Simulation summary

triclinic V25O32 (P1, #1) | HSE06 | maximum absolute local magnetic moment on V (atomic-sphere integration) 2.14 Bohr magnetons
tetragonal MgNiO2 (P4/mmm, #123) | HSE06 | maximum absolute local magnetic moment on Ni (atomic-sphere integration) 1.67 Bohr magnetons
monoclinic Rb2CrI5 (Cm, #8) | HSE06 | maximum absolute local magnetic moment on Cr (atomic-sphere integration) 3.14 Bohr magnetons
triclinic MnZrV2O6 (P1, #1) | HSE06 | maximum absolute local magnetic moment on Mn (atomic-sphere integration) 4.16 Bohr magnetons | maximum absolute local magnetic moment on V (atomic-sphere integration) 1.54 Bohr magnetons
monoclinic Pb4VSb3O13 (Cm, #8) | HSE06 | maximum absolute local magnetic moment on V (atomic-sphere integration) 1.55 Bohr magnetons
rhombohedral Li2MnSn3O8 (R-3m, #166) | HSE06 | maximum absolute local magnetic moment on Mn (atomic-sphere integration) 4.28 Bohr magnetons
rhombohedral Na2LiCrBr6 (R3, #146) | HSE06 | maximum absolute local magnetic moment on Cr (atomic-sphere integration) 2.95 Bohr magnetons
trigonal La3Al2MoO9 (P-3m1, #164) | HSE06 | maximum absolute local magnetic moment on Mo (atomic-sphere integration) 1.51 Bohr magnetons
triclinic Na6HfF12 (P-1, #2) | HSE06 | maximum absolute local magnetic moment on F (atomic-sphere integration) 0.48 Bohr magnetons
Ba2CoO4 (Pnma) | HSE06 | maximum absolute local magnetic moment on Co (atomic-sphere integration) 3.03 Bohr magnetons | maximum absolute local magnetic moment on O (atomic-sphere integration) 0.40 Bohr magnetons; vs observed: Ba2CoO4 (monoclinic, P21/c): ordered moment 2.69 μB (single crystal, for Co, 5 K, single-crystal neutron diffraction)
monoclinic RbKVCl6 (C2, #5) | HSE06 | maximum absolute local magnetic moment on V (atomic-sphere integration) 0.95 Bohr magnetons
monoclinic RbTlMnCl4 (P21/m, #11) | HSE06 | maximum absolute local magnetic moment on Mn (atomic-sphere integration) 4.29 Bohr magnetons
tetragonal Ag4BiF10 (I4/m, #87) | HSE06 | maximum absolute local magnetic moment on Ag (atomic-sphere integration) 0.50 Bohr magnetons | maximum absolute local magnetic moment on F (atomic-sphere integration) 0.19 Bohr magnetons
trigonal MnPaSbO6 (P-31c, #163) | HSE06 | maximum absolute local magnetic moment on Mn (atomic-sphere integration) 4.38 Bohr magnetons
monoclinic MnUF6·3H2O (C2/c, #15) | HSE06 | maximum absolute local magnetic moment on Mn (atomic-sphere integration) 4.25 Bohr magnetons | maximum absolute local magnetic moment on U (atomic-sphere integration) 1.71 Bohr magnetons
cubic CaIrF6 (Fm-3m, #225) | HSE06 | maximum absolute local magnetic moment on Ir (atomic-sphere integration) 0.54 Bohr magnetons
tetragonal K3Mn2Br5Cl2 (I4/mmm, #139) | HSE06 | maximum absolute local magnetic moment on Mn (atomic-sphere integration) 4.40 Bohr magnetons
monoclinic FeInVF6 (C2, #5) | HSE06 | maximum absolute local magnetic moment on Fe (atomic-sphere integration) 3.46 Bohr magnetons | maximum absolute local magnetic moment on V (atomic-sphere integration) 1.54 Bohr magnetons
triclinic Li4ReO5 (P-1, #2) | HSE06 | maximum absolute local magnetic moment on Re (atomic-sphere integration) 0.42 Bohr magnetons | maximum absolute local magnetic moment on O (atomic-sphere integration) 0.10 Bohr magnetons
CoCr2Ti3(PO4)6 (P1) | HSE06 | maximum absolute local magnetic moment on Cr (atomic-sphere integration) 3.27 Bohr magnetons | maximum absolute local magnetic moment on Co (atomic-sphere integration) 2.62 Bohr magnetons
tetragonal Na2VO(P2O7) (P4bm, #100) | HSE06 | maximum absolute local magnetic moment on V (atomic-sphere integration) 0.70 Bohr magnetons | maximum absolute local magnetic moment on O (atomic-sphere integration) 0.10 Bohr magnetons
cubic PbUF6 (Fm-3m, #225) | HSE06 | maximum absolute local magnetic moment on U (atomic-sphere integration) 1.67 Bohr magnetons
Mg30SnVO32 (P4/mmm) | HSE06 | maximum absolute local magnetic moment on V (atomic-sphere integration) 2.23 Bohr magnetons
monoclinic GaMoO3 (C2/c, #15) | HSE06 | maximum absolute local magnetic moment on Mo (atomic-sphere integration) 1.73 Bohr magnetons
rhombohedral Pb2ZnFeO6 (R3, #146) | HSE06 | maximum absolute local magnetic moment on Fe (atomic-sphere integration) 3.96 Bohr magnetons | maximum absolute local magnetic moment on Pb (atomic-sphere integration) 0.13 Bohr magnetons | maximum absolute local magnetic moment on O (atomic-sphere integration) 0.11 Bohr magnetons
ε-FeO(OH) | HSE06 | maximum absolute local magnetic moment on Fe (atomic-sphere integration) 3.96 Bohr magnetons; vs observed: FeO(OH) (α (goethite), Pnma): ordered moment 4 μB (for Fe)
Ag2Cu2O3 (I41/amd) | HSE06 | maximum absolute local magnetic moment on Cu (atomic-sphere integration) 0.70 Bohr magnetons | maximum absolute local magnetic moment on O (atomic-sphere integration) 0.12 Bohr magnetons
tetragonal Cs3Ag2Cl2F5 (I4/mmm, #139) | HSE06 | maximum absolute local magnetic moment on Ag (atomic-sphere integration) 0.53 Bohr magnetons | maximum absolute local magnetic moment on Cl (atomic-sphere integration) 0.15 Bohr magnetons
BiFeIrO6 (P-31c) | HSE06 | maximum absolute local magnetic moment on Fe (atomic-sphere integration) 4.09 Bohr magnetons | maximum absolute local magnetic moment on Ir (atomic-sphere integration) 0.51 Bohr magnetons | maximum absolute local magnetic moment on O (atomic-sphere integration) 0.13 Bohr magnetons
trigonal Sr3Fe2TeO9 (P-3c1, #165) | HSE06 | maximum absolute local magnetic moment on Fe (atomic-sphere integration) 3.89 Bohr magnetons
trigonal Ba3NiRuIrO9 (P-3m1, #164) | HSE06 | maximum absolute local magnetic moment on Ni (atomic-sphere integration) 1.76 Bohr magnetons | maximum absolute local magnetic moment on Ru (atomic-sphere integration) 1.53 Bohr magnetons | maximum absolute local magnetic moment on Ir (atomic-sphere integration) 0.83 Bohr magnetons | maximum absolute local magnetic moment on O (atomic-sphere integration) 0.24 Bohr magnetons
Rb2FeSnCl6 (Immm) | HSE06 | maximum absolute local magnetic moment on Fe (atomic-sphere integration) 3.58 Bohr magnetons